{"formula": "In2SSeTe", "sg": "#160", "xc": "PBE+D3(BJ)", "density [g/cm3]": 6.101, "average nearest-neighbour interatomic distance [angstrom]": 2.716, "a [angstrom]": 3.994, "length of lattice vector c [angstrom]": 27.68}
{"formula": "WTa", "sg": "#65", "case": "ε_biax = -1.2% in the (001) plane", "xc": "PET-OMat-S (machine-learned potential)", "strain energy per atom [meV/atom]": 4.699, "average in-plane stress (tensile positive) [GPa]": -3.722}
{"formula": "Zr2SnCaO6", "sg": "#123", "case": "using the PbSnZr2O6 cell parameters", "xc": "HSE06@PBE", "calculated E_g^dir [eV]": 3.953}
{"formula": "polar orthorhombic ZrO2", "xc": "PBE", "remark": "without LO-TO splitting", "highest phonon wavenumber at q = 0 (without LO–TO splitting) [cm-1]": 698, "measured": "ZrO2 (monoclinic, P21/c): highest zone-centre phonon = 753 cm⁻¹ (powder, Raman spectroscopy)"}
{"formula": "Mn2CaSr3O6", "sg": "#8", "xc": "r²SCAN", "largest on-site spin moment [μ_B]": 3.740}
{"formula": "MgSnO3", "sg": "R3m", "case": "-1% biaxial strain in the (0001) plane", "xc": "rev-vdW-DF2", "strain energy per atom [meV/atom]": 3.323, "average in-plane stress (tensile positive) [GPa]": -3.729}
{"formula": "AlGaIn2O6", "sg": "#8", "case": "shear strain of +1.12% between the [100] and [010] directions", "xc": "PBEsol", "strain energy per atom [meV/atom]": 0.299, "shear stress τ [GPa]": 0.698}
{"formula": "Ga3P2As", "sg": "Cc", "xc": "LDA", "m_h* (harmonic average over directions) [m_0]": 0.151}
{"formula": "MnTi3", "sg": "#221", "xc": "r²SCAN", "remark": "doubtful", "average volume per atom [Å³/atom]": 17.0}
{"formula": "1T-PtSe2", "sg": "#164", "case": "using the PtS2 cell parameters", "xc": "r²SCAN", "N(E) within ~0.2 eV of E_F [states/eV per atom]": 0.196, "average Fermi velocity [10⁵ m/s]": 4.025}
{"formula": "ZrGeO4", "sg": "Pmn21", "xc": "PBE", "remark": "without LO-TO splitting", "highest phonon wavenumber at q = 0 (without LO–TO splitting) [cm-1]": 760, "measured": "ZrGeO4 (I41/a): highest zone-centre phonon = 802 cm⁻¹ (powder, Raman spectroscopy)"}
{"formula": "Mn3Si", "sg": "#221", "case": "using the Ni3Si cell parameters", "xc": "PBEsol", "B_0 [GPa]": 311}
{"formula": "Al4NiCo2Mn", "sg": "#47", "case": "ordered Pmmm structure", "xc": "PBEsol", "average volume per atom [Å³/atom]": 11.6}
{"formula": "BC8 Si", "xc": "r²SCAN", "energy relative to the diamond cubic phase [meV/atom]": 186.5}
{"formula": "wurtzite SiGe", "xc": "r²SCAN", "remark": "doubtful: it includes the strain energy of another functional's geometry", "heat of formation [eV per atom]": 0.04}
{"formula": "calcite-type ScBO3", "sg": "#167", "case": "shear strain of +2.4% between the [0001] and [1-100] directions", "xc": "PBEsol", "remark": "doubtful", "m_h* (harmonic average over directions) [m_0]": 1.649}
{"formula": "Pb4GeSeTe4", "sg": "R3m", "xc": "PBEsol", "average volume per atom [Å³/atom]": 30.8}
{"formula": "OsZnSr2O6", "sg": "#225", "xc": "PBEsol", "average volume per atom [Å³/atom]": 12.4}
{"formula": "AlB2N2Sb", "sg": "#8", "xc": "r²SCAN+rVV10", "average volume per atom [Å³/atom]": 15.8}
{"formula": "Co2Si", "sg": "P63/mmc", "case": "at 6 GPa", "xc": "PBEsol", "average volume per atom [Å³/atom]": 10.2, "measured": "Co2Si (Pnma) at ambient pressure: volume = 10.89 Å³/atom (diffraction)"}
{"formula": "Li4PCl", "sg": "#166", "case": "ε_biax = -3% in the (0001) plane", "xc": "GW (G0W0@PBE)", "calculated band gap [eV]": 1.84}
{"formula": "V3NbTa2N6", "sg": "#174", "case": "ε_biax = +2% in the (0001) plane", "xc": "r²SCAN", "calculated band gap [eV]": 0.00}
{"formula": "K2NiF4-type Ca2SiO4", "sg": "I4/mmm", "case": "+2% biaxial strain in the (110) plane", "xc": "HSE06@PBE", "calculated E_g^dir [eV]": 7.093}
{"formula": "VPO5", "sg": "#15", "xc": "r²SCAN", "remark": "doubtful", "m_h* (harmonic average over directions) [m_0]": 2.624}
{"formula": "TiSnTaTe6", "case": "sheet", "xc": "WC", "calculated band gap [eV]": 0.00}
{"formula": "Bi2AlGa", "sg": "#115", "case": "shear strain of +1.5% between the [100] and [001] directions", "xc": "PBE", "calculated band gap [eV]": 0.00}
{"formula": "Ge9Si", "sg": "#160", "case": "uniaxially strained by +2% along [11-20], zero transverse strain", "xc": "Tersoff (force field)", "strain energy per atom [meV/atom]": 4.316, "applied uniaxial stress (σ > 0 for tension) [GPa]": 3.078}
{"formula": "Pt4S5Te2Se", "case": "ultrathin sheet, using the Sn4S5Te2Se cell parameters", "xc": "HSE03", "remark": "doubtful", "electron affinity [eV]": 4.26}
{"formula": "B2 ZrCu", "xc": "PW91", "remark": "doubtful: it includes the strain energy of another functional's geometry", "ΔE relative to Cm [meV/atom]": 9.95}
{"formula": "AuBaTeF", "sg": "#129", "xc": "PBEsol", "electron band mass [m_0]": 0.35}
{"formula": "GeMoCSn", "sg": "#160", "xc": "rev-vdW-DF2", "density [g/cm3]": 6.838, "average nearest-neighbour interatomic distance [angstrom]": 2.237, "a [angstrom]": 3.128, "length of lattice vector c [angstrom]": 25.73, "average Mo-site bond length (3 nearest neighbors) [angstrom]": 2.023}
{"formula": "Nb2O5", "sg": "#139", "xc": "r²SCAN", "a [angstrom]": 5.240, "length of lattice vector c [angstrom]": 9.599, "density [g/cm3]": 3.350, "average nearest-neighbour interatomic distance [angstrom]": 1.907, "measured": "Nb2O5 (phase not stated): density = 4.47 g/cm³ (given as specific gravity)"}